Computed values

SrAs2O6 (P-31m)
functional: HSE06@PBE
calculated smallest direct gap: 5.241 eV

MoTiSr2Te6 (P-3m1)
functional: PBEsol
D(E) averaged from about 0.2 eV below to about 0.2 eV above E_F: 0.713 states/eV per atom

trigonal Se (P3221)
functional: r2SCAN+rVV10
cell volume per atom: 26.8 Å³/atom
measured: volume 27.26 Å³/atom (diffraction)

BaAg2Se2 (I4/mmm)
functional: PBE
VRH shear modulus G: 17.82 GPa
isotropic Young's modulus in the Voigt–Reuss–Hill (VRH) scheme: 47.54 GPa
C11: 84.31 GPa
C12: 24.85 GPa
C13: 33.27 GPa

ordered Sc0.5Al0.5N (C2/m), -3% uniaxial strain along [001]
functional: PBEsol
static dielectric constant: 37.2

ordered Hf0.5Zr0.5N (P-6m2), +2.4% uniaxial strain along [0001]
functional: PBE
strain averaged over the two transverse directions: -0.417 %

Ag3Cd (P63/mmc), +1% uniaxial strain along [11-20]
functional: PET-OMat-S (machine-learned potential)
energy relative to the unstrained structure: 0.318 meV atom⁻¹
axial stress under uniaxial loading (tensile positive): 0.490 GPa

vanadium(IV) selenide (VSe2), nanosheet
functional: PBEsol
conduction band minimum below the vacuum level: 5.47 eV

NbZr2N3 (P-3m1)
functional: PBE
cell volume per atom: 11.6 Å³/atom

B2NSb (P-6m2)
functional: rVV10
cell volume per atom: 16.4 Å³/atom

tetrairon mononitride (Fe4N) (Pm-3m), +0.5% uniaxial strain along [001]
functional: PBE
remark: doubtful
cell volume per atom: 11.0 Å³/atom
measured: unstrained Fe4N (P-43m): volume 10.89 Å³/atom (diffraction)

AlGa4InP6 (Cm)
functional: PET-OMat-S (machine-learned potential)
cell volume per atom: 21.7 Å³/atom

Ru2PtNi (P3m1), -1.5% biaxial strain in the (0001) plane
functional: LDA
Fermi velocity averaged over the Fermi surface: 3.237 10⁵ m/s

Pb3STe2 (I4/mmm)
functional: PET-MAD-S 1.6 (machine-learned potential)
bulk modulus: 41 GPa

Mo2PSe2 (R-3m)
functional: r2SCAN+rVV10
D(E) averaged from about 0.2 eV below to about 0.2 eV above E_F: 0.795 states/eV per atom

Bi2Ag4Ca (R-3m)
functional: r2SCAN
D(E) averaged from about 0.2 eV below to about 0.2 eV above E_F: 0.153 states/eV per atom

ordered Sn0.75Si0.75Ge0.5C (P3m1), -3% uniaxial strain along [1-100]
functional: rev-vdW-DF2
lattice constant a: 3.290 Å
cell parameter along the c axis: 20.67 Å
theoretical density: 5.325 g/cm^3
mean NN distance: 2.110 Å
shortest bond length from C to its first coordination sphere: 1.881 Å
longest C–X distance (X = first-shell neighbor): 2.174 Å

YLaMgO4 (I4mm)
functional: r2SCAN
m_e*: 0.54 m₀

lithium hexafluoromanganate(IV) (Li2MnF6) (P42/mnm), -2.4% biaxial strain in the (001) plane
functional: PBEsol
magnetic moment: 0.33 μB per atom

zinc-blende GaN (F-43m)
functional: GW (G0W0@LDA)
calculated smallest direct gap: 3.037 eV
measured: band gap 3.27 eV (sphalerite)

NaAsSSe (R3m), on the lattice of NaSbSSe
functional: HSE06@PBE
calculated electronic band gap: 1.15 eV

GaScMgO4 (R3m)
functional: r2SCAN
remark: doubtful
reciprocal of the direction-averaged inverse hole effective mass: 1.452 m₀

ordered Cd0.5Zn0.5Te (P-4m2)
functional: MACE-MPA-0 (machine-learned potential)
cell volume per atom: 33.2 Å³/atom

ordered Mg0.25Cd0.25Zn0.5Te (Cm), -0.75% biaxial strain in the (001) plane
functional: LDA
calculated smallest direct gap: 1.250 eV